Computed values

MgS [P42/mmc, tetragonal] by r2SCAN meta-GGA -> V/N 23.1 Å3/atom [experiment: MgS (Fm-3m): volume = 17.61 Å³/atom (diffraction)]
WMnB [Fmmm, orthorhombic] by r2SCAN meta-GGA -> calculated band-gap energy 0.00 eV
Cd4SiAs2Te3 [C2] by HSE06 with spin-orbit coupling -> minimum direct gap minus fundamental gap from HSE06 with spin-orbit coupling 0.00 eV, SOC-induced band gap narrowing (HSE06) 0.18 eV
AsF5 [P63/mmc] by r2SCAN meta-GGA -> density 3.19 g/cm³, energy above the lowest-energy combination of other phases -335 meV atom⁻¹, cohesive energy per atom 3.43 eV atom⁻¹
Y3NiHfN5 [P-1, triclinic] by r2SCAN meta-GGA (remark: the magnetic order is undecided) -> maximum atomic magnetic moment μ_max 0.11 Bohr magnetons, saturation magnetisation μ_0M_s 0.01 T, abs((N_↑ − N_↓)/(N_↑ + N_↓)) at EF 40 %, energy by which FM order is favored over the best competing order 3 meV per magnetic atom
Li3NbTe4 [P-43m, cubic] by r²SCAN+rVV10 -> density 3.74 g/cm³, energy above the lowest-energy combination of other phases 125 meV atom⁻¹, cohesive energy per atom 3.46 eV atom⁻¹
Ta7MnC8 [Fm-3m, cubic], j: 1.0, double counting: fixed, bands: r2scan, kelvin: 600 by r²SCAN+DMFT at 600 K with J = 1 eV and a fixed double counting -> spectral weight on magnetic ions normalised to the total at the poorer edge of the DMFT energy gap, assigned 0 if there is no gap or a broad band sets it 0.00 %
RhVO4 [I41md, tetragonal] by r2SCAN meta-GGA -> ΔEf -1.83 eV atom⁻¹